## Ge3SSe2 [Immm]
rev-vdW-DF2 results
remark: without LO-TO splitting
top optical phonon: 182 cm-1

## tetragonal HfO₄Ti [I4̄m2]
MACE-MPA-0 (machine-learned potential) results
remark: without LO-TO splitting
top optical phonon: 608 cm-1

## tetragonal O₆PbSnTi₂ [P4/mmm]
PBEsol results
remark: without LO-TO splitting
top optical phonon: 711 cm-1

## CaMnF4 [I4/mcm], +2.4% biaxial strain in the (001) plane, other dimensions held
SevenNet-l3i5 (machine-learned potential) results
remark: without LO-TO splitting
top optical phonon: 411 cm-1

## Pb3Si5 [Amm2], on the lattice of Sn3Si5
PBEsol results
remark: without LO-TO splitting
top optical phonon: 456 cm-1

## CeRu4P12 [Im-3], at 8 GPa
r2SCAN results
remark: without LO-TO splitting
top optical phonon: 447 cm-1

## MgScGaSnN4 [Pm]
PBEsol results
remark: without LO-TO splitting
top optical phonon: 677 cm-1

## In4SbAs3 [P-43m], +3% biaxial strain in the (001) plane, other dimensions held
PBEsol results
remark: without LO-TO splitting
top optical phonon: 188 cm-1

## WMoSe4 [P-6m2], +1.5% biaxial strain in the (0001) plane
GFN1-xTB (tight binding) results
remark: without LO-TO splitting
top optical phonon: 298 cm-1

## fluorite-type AuIn₂
LDA results
remark: without LO-TO splitting
top optical phonon: 127 cm-1

## AlB2-type B₂Ta [P6/mmm], [112̄0]–[11̄00] shear strain: +1.12%
PBE results
remark: without LO-TO splitting
top optical phonon: 813 cm-1

## Li2SbTaO6 [R3]
MACE-MPA-0+D3(BJ) (machine-learned potential) results
remark: without LO-TO splitting
top optical phonon: 732 cm-1

## GaZn [P4/mmm]
PBE results
remark: without LO-TO splitting
top optical phonon: 117 cm-1

## orthorhombic O₅Ta₂ [Cmmm]
PBE results
remark: without LO-TO splitting
top optical phonon: 837 cm-1

## orthorhombic CoNiRuSi₆ [Imm2]
PET-OMat-S (machine-learned potential) results
remark: without LO-TO splitting
top optical phonon: 362 cm-1

## hexagonal GeSn [P6₃mc], (112̄0) in-plane biaxial strain of +2.4%
PBE results
remark: without LO-TO splitting
top optical phonon: 216 cm-1

## tetragonal GeO₄Si [I4̄m2]
SevenNet-0 (machine-learned potential) results
remark: without LO-TO splitting
top optical phonon: 864 cm-1

## NbSe₂, free-standing 2D crystal
r2SCAN results
remark: without LO-TO splitting
top optical phonon: 295 cm-1

## cubic InO₆Pb₂Re [Fm3̄m]
SevenNet-l3i5 (machine-learned potential) results
remark: without LO-TO splitting
top optical phonon: 720 cm-1

## orthorhombic GeO₄Zr [Cmmm], [010] axis strained uniaxially by +2%
PBEsol results
remark: without LO-TO splitting
top optical phonon: 761 cm-1
observed: unstrained GeO4Zr (I41/a): highest zone-centre phonon 802 cm⁻¹ (powder, Raman spectroscopy)

## trigonal CdFMgN [P3m1]
PBEsol results
remark: without LO-TO splitting
top optical phonon: 562 cm-1

## ScGa2AlO6 [P4/mmm]
MACE-MPA-0 (machine-learned potential) results
remark: without LO-TO splitting
top optical phonon: 756 cm-1

## orthorhombic Bi₂Y [Cmcm]
PET-OMat-S (machine-learned potential) results
remark: without LO-TO splitting
top optical phonon: 124 cm-1

## monoclinic Ge₃SiSn₂ [Cm]
PET-OMAD-S (machine-learned potential) results
remark: without LO-TO splitting
top optical phonon: 408 cm-1

## cubic F₆K₂Si [Fm3̄m], (111) in-plane biaxial strain of +0.5%
LDA results
remark: without LO-TO splitting
top optical phonon: 747 cm-1
observed: unstrained F6K2Si (Fm-3m): highest zone-centre phonon 740 cm⁻¹ (powder, infrared absorption in Nujol mull)

## trigonal Cu₂InO₄Sc [P3̄m1]
PBEsol results
remark: without LO-TO splitting
top optical phonon: 730 cm-1

## orthorhombic C₂Ge₂Pb₃Sn [Pmm2]
MACE-MPA-0 (machine-learned potential) results
remark: without LO-TO splitting
top optical phonon: 401 cm-1

## BiSb7 [R3m]
LDA results
remark: without LO-TO splitting
top optical phonon: 147 cm-1

## rhombohedral Hg₆LuY [R3̄m]
MACE-MPA-0 (machine-learned potential) results
remark: without LO-TO splitting
top optical phonon: 113 cm-1

## KNaVNbO6 [Pmmm]
SevenNet-l3i5 (machine-learned potential) results
remark: without LO-TO splitting
top optical phonon: 821 cm-1

## PtAgCuAl [F-43m]
SevenNet-0 (machine-learned potential) results
remark: without LO-TO splitting
top optical phonon: 209 cm-1

## HfZr3O8 [P-4m2]
vdW-DF results
remark: without LO-TO splitting
top optical phonon: 631 cm-1